{"compound": "Gd3Ni6Ga2", "space_group": "Im-3m, no. 229", "system": "(211) surface", "method": "r2SCAN meta-GGA", "γ_surf [J/m²]": 1.6}
{"compound": "NdPt3Al2", "space_group": "P6/mmm, no. 191", "method": "r2SCAN meta-GGA", "ρ [g/cm3]": 12.18, "energy relative to the most stable decomposition products [meV atom⁻¹]": 10, "electronic density of states at the Fermi level N(E_F) [per eV per atom]": 0.30}
{"compound": "Ag8InGa7Se8S8", "space_group": "P1", "system": "(11-1) surface", "method": "r2SCAN meta-GGA", "γ_surf [J/m²]": 0.4}
{"compound": "Zn3In2S6", "space_group": "P3m1, no. 156", "method": "G0W0 with spin-orbit coupling", "calculated band gap E_g [eV]": 1.0, "measured": "band gap 2.8 eV (optical absorption)"}
{"compound": "TlPd3O4", "space_group": "Fm-3m", "system": "(110) surface", "method": "r2SCAN meta-GGA", "ionisation energy [eV]": 5.2}
{"compound": "Ca2CdSb2", "space_group": "Pnma, no. 62", "method": "DD-RSH-CAM with spin-orbit coupling", "calculated band gap E_g [eV]": 0.8}
{"compound": "TiTaN", "space_group": "Cmmm", "method": "r2SCAN meta-GGA", "formation energy from the elements [eV atom⁻¹]": -1.2}
{"compound": "MgCuZn", "space_group": "Imma, no. 74", "system": "(013) surface", "method": "r2SCAN meta-GGA", "vacuum work function [eV]": 4.1}
{"compound": "KHS2O7", "space_group": "P21/c", "method": "G0W0 from r2SCAN", "calculated smallest direct gap from G0W0 with spin-orbit coupling [eV]": 9.75, "smallest vertical gap minus band gap by single-shot GW including spin-orbit effects [eV]": 0.02}
{"compound": "Ba7SrSn8O16", "space_group": "P1, no. 1", "method": "r2SCANh", "volume per atom [A^3/atom]": 19}
{"compound": "Fe3CoB4", "space_group": "Amm2, no. 38", "method": "r2SCAN meta-GGA", "maximum on-site magnetic moment [μB]": 2.18, "net magnetization [T]": 1.12, "magnitude of the spin polarization at the Fermi level [%]": 25, "energy of the lowest non-ferromagnetic order relative to the ferromagnetic state [meV per magnetic atom]": 21}
{"compound": "Ta3V7Si6", "space_group": "Cm", "method": "r2SCAN meta-GGA", "formation energy from the elements [eV atom⁻¹]": -0.6}
{"compound": "Ti3Ga2C2", "space_group": "R-3m, no. 166", "method": "r2SCAN meta-GGA", "calculated band gap E_g [eV]": 0.0}
{"compound": "chalcopyrite LiInS2", "method": "r2SCAN meta-GGA", "calculated band gap E_g [eV]": 2.7, "measured": "LiInS2 (orthorhombic, Pna21): band gap 3.57 eV (direct)"}
{"compound": "ScVO4", "space_group": "Cmcm, no. 63", "method": "a search for surface states (r2SCAN)", "remark": "may differ on a face or cut of like energy", "calculated energy range of the band gap covered by surface states [eV]": 0.67, "calculated in-gap extent of occupied surface states above the bulk VBM [eV]": 0.67, "calculated intrusion of empty surface bands into the bulk gap [eV]": 0.00}
{"compound": "HgZn2Se3", "space_group": "Cc, no. 9", "system": "(33-1) surface", "method": "r2SCAN meta-GGA", "γ_surf [J/m²]": 0.3}
{"compound": "Sr4Ta2O9", "space_group": "P-3c1, no. 165", "system": "compare: structure", "method": "RPBE", "GGA-RPBE atomic volume [A^3/atom]": 16.18, "RPBE formation energy [eV atom⁻¹]": -2.815}
{"compound": "cubic CrN", "method": "HSE06 hybrid DFT", "calculated smallest direct band-gap energy E_g,dir [eV]": 1.88}
{"compound": "Ag8Cd3Ge4WTe12Se4", "space_group": "Cm, no. 8", "method": "r2SCAN+rVV10", "net magnetization [μB/atom]": 0.0}
{"compound": "CdI2-type PdTe2", "method": "r2SCAN+rVV10", "shear modulus G [GPa]": 27, "Young's modulus (Y) [GPa]": 71}
{"compound": "B2C18O4F12", "space_group": "P2_1/c, no. 14", "system": "interstitial carbon", "method": "the study of a defect (r2SCAN+rVV10, against HSE06's band edges)", "defect formation energy at mid-gap under the most favorable growth conditions [eV]": 2.90, "ΔE_f of the interstitial (E_F at mid-gap, μ of the pure element) [eV]": 2.90}
{"compound": "Sn3WO6", "space_group": "C2/c, no. 15", "method": "derived from HSE06, and from the study of self-trapping (r2SCAN+rVV10, with the carrier's self-interaction removed), with any spin-orbit correction", "calculated bandgap with any SOC correction, minus the depth of the electron polaron level [eV]": 1.67}
{"compound": "Rb2LiFeF6", "space_group": "Fm-3m", "method": "r2SCAN+U", "formation energy from the elements [eV atom⁻¹]": -3.0}
{"compound": "Sc5TaC4", "space_group": "C2/m", "method": "r2SCAN+rVV10", "net magnetization [μB/atom]": 0.0}